Simulation summary

* monoclinic ordered Cs<sub>0.5</sub>Rb<sub>0.5</sub>GaS<sub>2</sub> (C2): DFT (r2SCAN) mean clamped-ion dielectric constant 3.520, orientationally averaged refractive index in the long-wavelength limit 1.876
* MgZn7O8 (P3m1), +1.5% biaxial strain in the (0001) plane: r²SCAN+D3(BJ) mean clamped-ion dielectric constant 4.068, orientationally averaged refractive index in the long-wavelength limit 2.017
* RbAlO2 (I-42d): DFT (LDA) mean clamped-ion dielectric constant 2.895, orientationally averaged refractive index in the long-wavelength limit 1.702, n<sub>e</sub> − n<sub>o</sub> -0.008
* MgHg2Zn3S6 (P3m1): DFT (PBEsol) (remark: doubtful) mean clamped-ion dielectric constant 6.844, orientationally averaged refractive index in the long-wavelength limit 2.616
* orthorhombic NaTlSSe (I2<sub>1</sub>2<sub>1</sub>2<sub>1</sub>): DFT (PBEsol) (remark: doubtful) mean clamped-ion dielectric constant 6.286, orientationally averaged refractive index in the long-wavelength limit 2.507
* monoclinic Na<sub>3</sub>Ag<sub>2</sub>AuF<sub>6</sub> (C2/m): DFT (r2SCAN) mean clamped-ion dielectric constant 3.215, orientationally averaged refractive index in the long-wavelength limit 1.793
* MgHfF6 (R-3): DFT (r2SCAN) mean clamped-ion dielectric constant 1.931, orientationally averaged refractive index in the long-wavelength limit 1.389, n<sub>e</sub> − n<sub>o</sub> 0.000
* tetragonal Al<sub>2</sub>SSe<sub>2</sub> (I4<sub>1</sub>md): r²SCAN+D4 mean clamped-ion dielectric constant 4.296, orientationally averaged refractive index in the long-wavelength limit 2.073, n<sub>e</sub> − n<sub>o</sub> -0.025
* AgAl2AsSe2 (I-4m2): DFT (PBEsol) (remark: doubtful) mean clamped-ion dielectric constant 8.088, orientationally averaged refractive index in the long-wavelength limit 2.844
* cubic SrPbAlTaO<sub>6</sub> (F-43m): DFT (PBEsol) mean clamped-ion dielectric constant 5.486, orientationally averaged refractive index in the long-wavelength limit 2.342, n<sub>e</sub> − n<sub>o</sub> 0.000
* Ag2TiSe3 (Imm2): DFT (PBEsol) (remark: doubtful) mean clamped-ion dielectric constant 11.39, orientationally averaged refractive index in the long-wavelength limit 3.376
* monoclinic ordered Ba<sub>0.5</sub>Sr<sub>0.5</sub>Pb<sub>2</sub>Te<sub>3</sub> (C2/m), -1.2% uniaxial strain along [010]: DFT (r2SCAN) mean clamped-ion dielectric constant 12.76, orientationally averaged refractive index in the long-wavelength limit 3.572
* tetragonal ordered BeSn<sub>0.5</sub>Ge<sub>0.5</sub>As<sub>2</sub> (I-4): DFT (PBEsol) (remark: doubtful) mean clamped-ion dielectric constant 13.37, orientationally averaged refractive index in the long-wavelength limit 3.657
* sphalerite (ZnS): DFT (PBEsol) mean clamped-ion dielectric constant 6.063, orientationally averaged refractive index in the long-wavelength limit 2.462, n<sub>e</sub> − n<sub>o</sub> 0.000 [experiment: electronic permittivity 5.35 (zincblende), refractive index 2.37 (at 589 nm); ZnS (wurtzite, P63mc): size of the birefringence 0.004 (single crystal, at 1400 nm)]
* tetragonal PbTiO<sub>3</sub>, +2.25% shear strain between [001] and [100]: DFT (LDA) mean clamped-ion dielectric constant 6.562, orientationally averaged refractive index in the long-wavelength limit 2.562 [experiment: unstrained PbTiO3 (P4mm): electronic permittivity 7 (300 K); unstrained PbTiO3 (tetragonal, P4mm): refractive index 2.75 (at 589 nm)]
* monoclinic NaCd<sub>2</sub>AlSe<sub>3</sub>S (Cm): r²SCAN+D4 mean clamped-ion dielectric constant 5.113, orientationally averaged refractive index in the long-wavelength limit 2.261